Calculated properties

cluster of 4 Au atoms on the bare MgO(100) surface, unreacted on the surface / rev-vdW-DF2 (remark: the same calculation in r2SCAN+rVV10 missed its lab check; the flat form isn't level) / energy of the heaped or upright form less the flat-lying form -0.58 eV
gas-phase ligand exchange Cu(iPr-amd) + Al(CH3)2Cl → CuCl + Al(iPr-amd)(CH3)2, iPr-amd: N,N'-diisopropylacetamidinate / PBE0-D3(BJ)//ωB97X-D3(BJ) (remark: not checked against measurements) / enthalpy change at 298 K from the separated reactants to the singlet activated complex of step 2 of 2 -215.5 kJ/mol
amorphous Si3N4 with 4.3 NH2 and 4.3 NH per nm², reaction N-H* + HfCp(NMe2)3 → N-Hf(C5H5)(NMe2)2* + HNMe2 (HfCp(NMe2)3 = (cyclopentadienyl)tris(dimethylamido)hafnium) at a full inhibitor layer of methanesulfonic acid (bound by MeSO3H + NH2* → CH3SO3* + NH3; 3.4 per nm²), less one molecule per cell,, 1.16 nm² cell, gas at 10 Pa / transition-state theory on optB88-vdW//r2SCAN+rVV10 (remark: not checked against measurements; its edge-sharing tetrahedra may be unusually reactive; no saddle was found; one patch of a glass that a learned potential made; the products lie above the transition state; the slab has a lower form; with estimated vibrations) / decadic logarithm of the reaction probability per incident molecule at 250 °C -16.8
brookite TiO2 with 1 Ti replaced by Ce in a cell of 8 formula units, stress-free P1 structure / r2SCAN+rVV10 (remark: not checked against measurements; the brookite cell's phonons weren't tested) / lattice constant along the shortest axis 5.188 angstrom / second-largest lattice parameter 5.516 angstrom / maximum cell edge length, max(a, b, c) 9.458 angstrom / volume per f.u. 33.82 Å3 / max. displacement from ideal site 0.43 angstrom
Rh(111) whose terrace holds 4.0 F atoms per nm², etch step *RhF2 + *F → RhF3(g) (the Rh is an adatom, and takes F from the terrace), simulation cell with a 0.99 nm² cross-section parallel to the surface / r2SCAN+rVV10 (remark: not checked against measurements; its electronic state is in doubt; r2SCAN+rVV10's magnetism here may be an artefact) / activation energy 0.37 eV / backward barrier from an intermediate 0.16 eV
Ag2Sr [Imma], axes labelled in order of increasing length, a to c / r²SCAN / a 4.815 angstrom / cell parameter along the b axis 7.710 angstrom / unit cell dimension c 8.252 angstrom; vs experimental value: a = 4.817, b = 7.71, c = 8.263 Å (diffraction, on the paper's own axes)
electron-induced ion-pair dissociation of gaseous Ni(CO)3(PH3) into CO⁺ and Ni(CO)2(PH3)⁻ / ωB97M-V//ωB97X-D3(BJ) (remark: not checked against measurements) / thermochemical threshold at 0 K 14.85 eV
substrate-free HfO2 film 6 cation layers thick, cut parallel to the (001) plane of the tetragonal P42/nmc crystal, indexing cell: 3.6 × 3.6 × 5.2 Å, surface substitution: 3 O by 2 N, substitutions per face: 1 per 25 Å² cell / PBEsol on r2SCAN+rVV10 geometries (remark: not checked against measurements) / bulk energy difference ΔE, parent phase minus monoclinic (P21/c) phase 134.8 meV per cation
α-Al2O3 (0001) (hydroxylated, bridging OH: 15.3 nm⁻²), C atom (in C6H16HfN2; bonded to 3 H and N; one of 2 alike) of the adsorbed product of the step O-H* + O-Hf(NEtMe)3* → (O)2Hf(NEtMe)2* + HNEtMe (earlier: Hf(NEtMe)4 binds at O-H and loses NEtMe as HNEtMe), θ = 0.73 nm⁻² / HSE06 ΔSCF on r2SCAN+rVV10 geometries (remark: not checked against measurements; the product may have lower forms) / C 1s core-level shift relative to C bonded to 3 H and one N in gas-phase Hf(NEtMe)4 -1.08 eV
bare (110) face of molybdenum, reaction [C4H9O3P]H* + Ru(EtCp)2 → [C4H9O3P]Ru(EtCp)* + EtCpH (Ru(EtCp)2 = bis(ethylcyclopentadienyl)ruthenium) at a full inhibitor layer of butylphosphonic acid (bound by BuPO3H2 → PC4H10O3* + ½ H2; 5.9 per nm²), 10 Pa gas pressure, 1.54 nm² cell / transition-state theory on optB88-vdW//r2SCAN+rVV10 (remark: not checked against measurements; a structure isn't fully relaxed; from a constrained structure, not a true saddle; with estimated vibrations) / Arrhenius activation energy of the reaction from the adsorbed state at 250 °C 7.67 eV / log10 of the rate constant from the adsorbed state in s⁻¹ at 250 °C -60.9 / decadic logarithm of the reaction probability per incident molecule at 250 °C -73.7
the gas-phase dissociation P(OH)⁻ → P + OH⁻ / ωB97M-V//ωB97X-D3(BJ) (remark: not checked against measurements) / energy of dissociation at 0 K 2.73 eV
bare Pt(111), reaction H2 → H* + H*, 1.07 nm² cell, gas at 10 Pa / transition-state theory on r2SCAN+rVV10 (remark: this method missed its lab check on barriers; assumes that the H is carried off; its electronic state is in doubt; no saddle was found) / common logarithm of the net per-site reaction rate in s⁻¹ at 150 °C, competition from other reactions ignored 5.3 / common logarithm of the net per-site reaction rate in s⁻¹ at 250 °C, competition from other reactions ignored 5.2 / common logarithm of the net per-site reaction rate in s⁻¹ at 350 °C, competition from other reactions ignored 5.2 / common logarithm of the net per-site reaction rate in s⁻¹ at 450 °C, competition from other reactions ignored 5.1
bare TiN (100) substrate, O atom (in CH3O2S; bonded to S, and to Ti of the surface; one of 2 alike) of reacted MeSO3H (split into CH3O2S (on Ti) and OH (on Ti)), θ = 0.86 nm⁻² / PBEsol ΔSCF on r2SCAN+rVV10 geometries (remark: not checked against measurements; other products may be lower) / core-level O 1s binding-energy shift (relative to O bonded to S in gaseous MeSO3H, after adding the adsorbate-free surface's work function) -3.43 eV
HfO2(-111) (monoclinic, fluorinated surface, 18.3 F/nm²), reaction Hf(HCOO)3* + F* + HCOOH(g) → Hf(HCOO)4* + HF(g) at a top Hf atom (originally bonded to already come out onto the surface, 6.3 Å from its site, and has 6 F), restructured surface, 1.31 nm² supercell / ωB97M-V//r2SCAN+rVV10 (remark: not checked against measurements; the surface has many rebuilt forms, and lower ones may exist; the surface is metastable, as it has a lower form) / reaction energy ΔE for taking up the ligand -0.34 eV
rutile TiO2 with 2 Ga_Ti and 1 V_O per 8-f.u. cell, (101) film strained to lattice-match SnO2, minimum-energy configuration among those sampled, P1 space group, ideal rutile coordinate system / PBEsol (remark: the same calculation in PBEsol on the r2SCAN+rVV10 structure missed its lab check; for one orientation of the dopants) / ion-clamped dielectric constant in the a direction 5.43 / bb component of the electronic dielectric tensor 5.61 / optical dielectric constant along the c axis 6.61
gaseous Ru(CO)4(PMe3), name: tetracarbonyl(trimethylphosphine)ruthenium / r2SCAN-D4//ωB97X-D3(BJ) (remark: not checked against measurements; the ion is at best metastable; a dipole-bound anion wouldn't show in this basis) / EA_ad 0.20 eV
MnP-type RhSb, r2SCAN cell and atomic positions, with c > a > b / r2SCAN + Boltzmann transport with a constant relaxation time (remark: this method missed its lab check on Hall coefficients for a constant mean free path; the mean Hall coefficient's sign depends on the scattering that is assumed) / ordinary Hall coefficient R_0 at 295 K in a weak field parallel to a (negative for electron-like carriers) 3.09 ×10⁻¹⁰ m³/C / ordinary R_H at 295 K (H ∥ b, low-field limit, negative if electron-like) -4.53 ×10⁻¹⁰ m³/C / low-field ordinary Hall coefficient R_H at 295 K for B ∥ c 7.52 ×10⁻¹⁰ m³/C / ordinary Hall coefficient R_0 in the weak-field limit at 295 K, averaged over directions (negative for electron-like carriers) 2.03 ×10⁻¹⁰ m³/C
anatase polymorph of TiO2 with 1 Zn and 2 Ta incorporated substitutionally at Ti sites for every 8 formula units, lowest-energy configuration found, zero stress, space group Cm, ideal anatase axes with a ≤ b / PBEsol on r2SCAN+rVV10 geometries (remark: not checked against measurements) / avg. Ta Born effective charge (BEC, aa component) 6.61 e / bb component of the Born effective charge tensor averaged over Ta sites 6.71 e / average dynamical effective charge of tantalum in the c direction 6.59 e / avg. Ti Born effective charge (BEC, aa component) 6.65 e / bb component of the Born effective charge tensor averaged over Ti sites 6.58 e / average dynamical effective charge of titanium in the c direction 5.34 e
an O dangling bond (backed by one Si) with added H near the interface of SiO2 on Si(001) (model 4), 3.1 Å into the amorphous SiO2 from interface 2 / HISS (remark: one site in one model; a lower structure may be missing; the same calculation in HSE06 missed its lab check) / passivation reaction energy referenced to molecular H2 (E_F at Si mid-gap, negative = exothermic) -1.75 eV
InGaZnO4 (amorphous, low density, 5.53 g/cm³), H atom (neighbours Zn at 1.79 Å (which has 4 O), Zn at 1.82 Å (4 O); nearest O at 2.42 and 2.57 Å) with the most spin in its sphere at interstitial H (charge 0; as H on metal; nearest metals Zn at 1.8 Å, Zn at 1.8 Å, Zn at 3.4 Å, Zn at 3.4 Å and Ga at 3.5 Å) / r²SCAN (remark: a learned potential made the glass; this form is never the stable one in HSE06) / isotropic part of the ¹H hyperfine tensor 900 MHz / principal hyperfine parameter A_ii of ¹H (smallest in magnitude) 898 MHz / ¹H A-tensor principal value (middle by absolute value) 899 MHz / principal value of A(¹H) with the largest magnitude 902 MHz
Si0.5Ge0.5(100)-(2×1), with one H on each dimer atom, after adsorbing 0.8 HF per nm², 1.23 nm² cell / r2SCAN+rVV10 (remark: a rebuilt layer, which a real surface needn't reach; one random arrangement of the alloy) / number of severed backbonds in the slab cell 1
Ir [Fm-3m], free-standing 0.68 nm thick (110) film, 5 atomic layers, with 9.5 N atoms/nm² adsorbed in an ordered layer on the top face, 300 K, current along [001] / RPBE on rescaled r2SCAN geometries (remark: not checked against measurements) / ballistic-limit G/W 8.62 G₀/nm / Sharvin conductance per unit area 0.972 ×10¹⁵ S/m² / ballistic conductance per area normalized to the bulk value 0.484 / CRTA conductivity divided by the bulk value at identical τ 0.179
PF2 on the silicon-terminated PtSi(011) surface, Miller index referred to axes b < a < c / rev-vdW-DF2 / closest P(ads)–Si(surf) contact 2.34 angstrom / internal F-P bond length of the adsorbate 1.60 angstrom
reaction [Pb(H2O)6]²⁺ ⇌ [Pb(OH)(H2O)4]⁺ + H2O + H⁺ in aqueous solution / r2SCAN-D4/SMD//B3LYP-D4 with no outer waters and a literature proton hydration energy (remark: the same calculation in ωB97M-V/SMD missed its lab check; the method's mean absolute error on like measurements is 4.0 log units) / pKa value at 25 °C 6.4
rutile O2Sn [P4_2/mnm], complex of F incorporated on the O sublattice and a Sn vacancy, charge -2, spin 1/2, about C1 symmetry, nucleus: F with 2 Sn at 2.05 to 2.07 Å, part of the defect, 4.54 Å from the atom with the most spin / PBEsol on HSE06 geometries / net spin within the atom's Voronoi cell 0.000 electrons
single vanadium atom on free-standing graphene with a divacancy whose 4 rim atoms alternate N, O, N, ... / HSE06+rVV10 on r2SCAN+rVV10 geometries (remark: not checked against measurements; leaving the opening costs more) / permeation barrier across the sheet, referenced to the landing site 0.08 eV
an isolated pair of neutral Cu and I atoms, lowest electronic state found, spin-unrestricted / scalar-relativistic r2SCAN / net number of unpaired spins at a separation of 1.5 Å 0.00 / net number of unpaired spins at a separation of 1.6 Å 0.00 / net number of unpaired spins at a separation of 1.8 Å 0.00 / net number of unpaired spins at a separation of 2 Å 0.00 / net number of unpaired spins at a separation of 2.2 Å 0.00
oxygen vacancy defect in an amorphous Al2O3 capacitor with top and bottom Ru(0001) electrodes, 2.2 Å from the outermost atomic plane of the electrode at interface 2, coordinated by 2 Al and 1 Ru, 10.5×10¹³ cm⁻² / PBEsol (remark: one site in one model; not checked against measurements) / defect formation energy for electrons exchanged with the electrode Fermi level, with respect to O2 molecules 3.67 eV / O scavenging energy with the electrode interior taking up this site's O interstitially (negative = energy gain) 4.55 eV / interface segregation energy of O from this site, nearer interface (negative if favourable) 0.69 eV
TiN/Al0.67Sc0.33N/TiN stack in short circuit ((0001)-oriented wurtzite film, Ti-terminated (111) electrodes), 8 cation layers thick, ordered alloy with minority cations in zigzag chains, rock-salt TiN strained to match the film, abrupt interfaces, single domain / HSE06 band edges on the r2SCAN+rVV10 line-up (remark: this method missed its lab check; the electrode is strained by up to 5.6%) / electron Schottky barrier height with polarization pointing away from the interface 1.08 eV / electron barrier height for polarization directed toward the interface 2.12 eV / Φ_p (P pointing away from the interface) 3.24 eV / hole injection barrier at the electrode to which the polarization points 2.20 eV
zinc blende BP, H incorporated on the P sublattice, μ_i = μ_i(pure element) for every species / rev-vdW-DF2 with HSE06 band edges (remark: not checked against measurements) / ΔH_f (E_F = E_VBM + E_g/2) 4.75 eV / stable charge state q at midgap E_F 0.00 e
Al substituting for Co at the coincidence interface of Si-terminated CoSi2(111) with Ta-terminated WC-type TaN(0001), one solute per 0.86 nm² of interface, lattice-matched at 7:12 surface cells with a 10.9° twist, mismatch strain of -2.2% and -2.2% taken up by TaN / PBEsol (remark: the same calculation in r2SCAN missed its lab check; an idealized interface, with no sites tried inside the TaN; the conductor would break within itself first) / Rice-Wang strengthening energy per solute atom (positive = strengthening, negative = embrittling), solute remaining on the TaN surface 0.31 eV
B-doped wurtzite Al0.67Sc0.33N with B on 8.33% of cation sites, (0001)-oriented film at +2% biaxial strain, single Al28Sc16B4N48 special quasirandom structure / LDA (remark: not checked against measurements) / c-axis longitudinal speed of sound under open-circuit conditions 7.91 km s⁻¹